Task: estimate the r²SCAN result for CaCu2Si2 (I4/mmm, #139).
Answer: average volume per atom 16 A^3/atom
Experiment gives it a volume of 16.32 Å³/atom (diffraction).

Q: What does r²SCAN give for SrMgSi (Pnma, #62)?
A: The average volume per atom is 25 A^3/atom.

Task: estimate the PBEsol result for Pd4Te3 (Pm-3m, #221).
Answer: average volume per atom 22 A^3/atom

Q: What does r2SCAN+rVV10 give for HgCrO4 (C2/c, #15)?
A: The average volume per atom is 13 A^3/atom.

Q: What does PBE give for ScPtAl (Pnma, #62)?
A: The average volume per atom is 18 A^3/atom.

Task: estimate the r²SCAN result for Na2Zr5Se8 (C2/m).
Answer: average volume per atom 22 A^3/atom

Q: What does r2SCAN+rVV10 give for CsBa2Br4Cl (I4/mcm, #140)?
A: The average volume per atom is 35 A^3/atom.

Task: estimate the r²SCAN result for TlFeSe2 (I-42d, #122).
Answer: average volume per atom 28 A^3/atom
Experiment gives TlFeSe2 (C2/m) a volume of 25.75 Å³/atom (diffraction).

Q: What does PBE give for Pt3B2 (R-3c, #167)?
A: The average volume per atom is 12 A^3/atom.

Task: estimate the r²SCAN result for SrCdSiS4 (Ama2, #40).
Answer: average volume per atom 24 A^3/atom

Task: estimate the r2SCAN+rVV10 result for CsGeF3 (R3m, #160).
Answer: average volume per atom 20 A^3/atom

Q: What does r2SCAN+rVV10 give for Te3O8 (C2)?
A: The average volume per atom is 13 A^3/atom.

Task: estimate the r²SCAN result for Li3Pt2H3 (I4/mmm).
Answer: average volume per atom 10 A^3/atom

Task: estimate the r2SCAN+rVV10 result for Rb2SbCl5 (I4mm, #107).
Answer: average volume per atom 31 A^3/atom

Task: estimate the r2SCAN+rVV10 result for GeAs2Te2 (C2/m, #12).
Answer: average volume per atom 30 A^3/atom

Q: What does r²SCAN give for Hf2MoSi2 (P4/mbm, #127)?
A: The average volume per atom is 17 A^3/atom.

Task: estimate the vdW-DF3-opt2 result for LiMgBN2 (I-4m2).
Answer: average volume per atom 13 A^3/atom

Task: estimate the r2SCANh result for Ca2AlVO6 (P21/c, #14).
Answer: average volume per atom 10 A^3/atom

Q: What does r²SCAN give for La3NpO8 (Pm-3m)?
A: The average volume per atom is 14 A^3/atom.

Q: What does r2SCAN+rVV10 give for KLiSe (P63/mmc, #194)?
A: The average volume per atom is 25 A^3/atom.
In experiments on KLiSe (P4/nmm), the volume is 24.62 Å³/atom (diffraction).

Task: estimate the r2SCAN+rVV10 result for Tl2O (R-3m, #166).
Answer: average volume per atom 23 A^3/atom
In experiments on Tl2O (R-3m), the volume is 22.51 Å³/atom (diffraction).

Q: What does r2SCAN+rVV10 give for RaSrAs2 (P63/mmc, #194)?
A: The average volume per atom is 35 A^3/atom.

Q: What does r²SCAN give for B2 YCd (Pm-3m, #221)?
A: The average volume per atom is 26 A^3/atom.
Measurements on it find a volume of 25.72 Å³/atom (diffraction).

Task: estimate the r2SCAN+rVV10 result for SrSb2 (P21/m, #11).
Answer: average volume per atom 32 A^3/atom